DFT results

tetragonal Zr2Cu | r²SCAN | plasma frequency: 3.8 eV | root-mean-square Fermi velocity: 0.46 ×10⁶ m/s | DOS at EF summed over both spin channels: 0.51 per eV per atom | EPC constant λ: 0.49 | electron-phonon coupling parameter for transport: 0.48 | median phonon energy weighted by α_tr²F(ω)/ω: 9.2 meV
YCoC (P42/mmc) | r²SCAN | pressure coefficient of the highest-frequency mode: 8.7 cm-1/GPa | Grüneisen parameter γi of the highest-wavenumber mode: 1.46 | minimum mode Grüneisen parameter for frequencies at or above 50 cm-1: 0.6 | B0: 134 GPa
La2ScGaO6 (P21/c) | r²SCAN | hole Fröhlich coupling constant: 3.00 | hole polaron binding energy: 214 meV | hole polaron effective mass: 2.5 m_e | mean polar LO phonon energy: 68 meV
nepheline (KNa3Al4Si4O16) | r²SCAN (remark: has imaginary modes; without LO-TO splitting) | ω_max(Γ): 1120 cm^-1
CrSi2 (Fddd, No. 70) | HSE | ε∞: 28.4 | n: 5.33 | optical anisotropy Δn: 1.776 | reflectance in the transparent region below the gap: 0.468 | optical polarizability: 7.46 Å³ per formula unit; vs lab value: CrSi2 (P6222): refractive index 2.732 (at 619.9 nm, polycrystalline film); CrSi2 (P6422): electronic permittivity 30 (optical reflectivity)
AgAlGeTe4 (I-4, No. 82) | r2SCAN+rVV10 | rms vibrational amplitude of silver in the c direction at 298 K: 0.151 Å | Ag RMS displacement ⊥ c at 298 K: 0.150 Å | rms vibrational amplitude of aluminum in the c direction at 298 K: 0.116 Å | Al RMS displacement ⊥ c at 298 K: 0.128 Å | rms vibrational amplitude of germanium in the c direction at 298 K: 0.110 Å | Ge RMS displacement ⊥ c at 298 K: 0.113 Å
γ-CuCl | r²SCAN | static dielectric constant κ: 7; vs lab value: static permittivity 10
Pd3Bi2S2 (I213), electrons | r2SCAN + SOC (remark: The undoped crystal's own electrons and holes change the coefficient by 10 μV/K or more up to 10²¹ per cm³ at 300 K, up to 10²¹ at 600 K and up to 10²¹ at 900 K, and the second set's often at heavier doping and lower temperature too. Those values hang on the overlap, and on giving electrons and holes the same relaxation time. r2SCAN can close a real gap) | max. power factor/τ (T = 300 K): 0.36 ×10¹⁰ W/(m K² s) | max. power factor/τ (T = 600 K): 0.70 ×10¹⁰ W/(m K² s) | max. power factor/τ (T = 900 K): 0.84 ×10¹⁰ W/(m K² s)
ThNF (R-3m) | r²SCAN | atomic volume: 16 Å³ per atom
Ca2Si (Fm-3m, No. 225) | r²SCAN | one-dimensional r.m.s. amplitude of vibration of calcium atoms at 0 K: 0.055 Å | one-dimensional r.m.s. amplitude of vibration of silicon atoms at 0 K: 0.056 Å
Mn2Fe(CN)6 (P-31m, No. 162) | r²SCAN | vibrational free energy at 50 K: 105 meV/atom | vibrational free energy at 100 K: 104 meV/atom | vibrational free energy at 200 K: 96 meV/atom | vibrational free energy at 298 K: 80 meV/atom | vibrational free energy at 600 K: 2 meV/atom | vibrational free energy at 1000 K: -151 meV/atom
MgSn3Se4 (R-3m) | r2SCAN+rVV10 | vibrational free energy at 50 K: 18 meV/atom | vibrational free energy at 100 K: 11 meV/atom | vibrational free energy at 200 K: -18 meV/atom | vibrational free energy at 298 K: -59 meV/atom | vibrational free energy at 600 K: -229 meV/atom | vibrational free energy at 1000 K: -515 meV/atom
RhSbS (P2_13, No. 198) | r²SCAN (remark: signs depend on the cell's orientation) | piezoelectric charge coefficient d14: -1.6 pC/N
Ga8As7N (F-43m, No. 216) | r²SCAN | one-dimensional r.m.s. amplitude of vibration of gallium atoms at 0 K: 0.043 Å | one-dimensional r.m.s. amplitude of vibration of arsenic atoms at 0 K: 0.040 Å | one-dimensional r.m.s. amplitude of vibration of nitrogen atoms at 0 K: 0.058 Å
CdP2O6 (C2/c, No. 15) | r²SCAN | electron Fröhlich coupling constant: 2.80 | electron polaron binding energy Ep: 154 meV | electron-polaron mass m_pol: 0.90 m_e | hole Fröhlich coupling constant: 6.64 | mean polar LO phonon energy: 53 meV
KVO2(SeO4)·3H2O (P2_1, No. 4), mobile holes (h⁺) | HSE06 + SOC (remark: The holes are so heavy that they may hop rather than move in bands, which the calculation assumes) | thermopower S with 1e+18 carriers/cm³ at 300 K: 778 uV/K | thermopower S with 1e+19 carriers/cm³ at 300 K: 580 uV/K | thermopower S with 1e+20 carriers/cm³ at 300 K: 380 uV/K | thermopower S with 1e+21 carriers/cm³ at 300 K: 176 uV/K